First-principles data

Calculations on a neutral Sc-on-Mg antisite in B2 MgSc (Pm-3m) (32-atom cell) with DFT (PBEsol) yield a near-Fermi-level density of states (DOS, window half-width ≈ 0.4 eV) of 1.235 states/eV per atom.
With hybrid DFT (HSE06), we obtain for In2PAs (R3m) a computed largest E<sub>g</sub> near the Fermi energy of 0.702 eV and a computed E<sub>gap</sub> (HOMO-LUMO) of 0.702 eV.
With DFT (PBE), we obtain for a neutral Cd vacancy (site 1 of 5) in Cd5Se2Te3 (Cm) (30-atom cell) an average outward movement of the atoms coordinating the defect site of -0.128 Å and a largest displacement magnitude among host-lattice atoms of 0.258 Å.
With rev-vdW-DF2, we obtain for alpha-GeS (remark: doubtful) a directionally averaged hole effective mass (harmonic mean) of 0.480 m0. In the lab, it shows a hole mass of 1.59 m_e (orthorhombic layered, along b, 77 K, ARPES).
Calculations on a face-centered cubic Ag(110) slab (5.7 Å thick) with SCC-DFTB (tight binding) yield a specific surface energy of 1.18 J/m2. When Ag (Fm-3m) is measured, the mean surface energy is 1.14 J/m² (crystal-vapour).
Calculations on Bh-ordered CoPt with MACE-MPA-0 (machine-learned potential) (remark: without LO-TO splitting) yield a highest Γ-point phonon frequency of 227 cm⁻¹.
With r2SCAN+rVV10, we obtain for the point defect Pb<sub>Ag</sub> in hexagonal SrAgAs (strontium silver arsenide) (P6<sub>3</sub>/mmc) (1/8 substitution) a computed E<sub>gap</sub> (HOMO-LUMO) of 0.000 eV.
Calculations on the point defect Si<sub>B</sub> in monoclinic GaAl<sub>2</sub>BAs<sub>4</sub> (Pm) (1/4 substitution) with PBE+D3(BJ) (remark: doubtful) yield a cell spin magnetic moment of 0.480 μ_B and a highest spin moment of any atom of 0.128 μ_B.
With DFT (PBE), we obtain for the (110) surface of SnGe (F-43m) (10.8 Å film, hydrogen-capped) a γ (relative to bulk and molecular H<sub>2</sub>) of 0.433 J/m2.
With LAK, we obtain for monoclinic CaMgC<sub>4</sub> (calcium magnesium carbide) (Cm) a m<sub>e</sub>* of 0.52 m0.
With DFT (PBEsol), we obtain for a (001)-oriented film of TiCu intermetallic (t ≈ 12 Å, outermost Ti atoms replaced with Ni) a work function of 4.28 eV.
With PBE+rVV10L, we obtain for CrB-type SrSi (Cmcm) (remark: doubtful) a ⟨v<sub>F</sub>⟩ of 3.588 10⁵ m/s.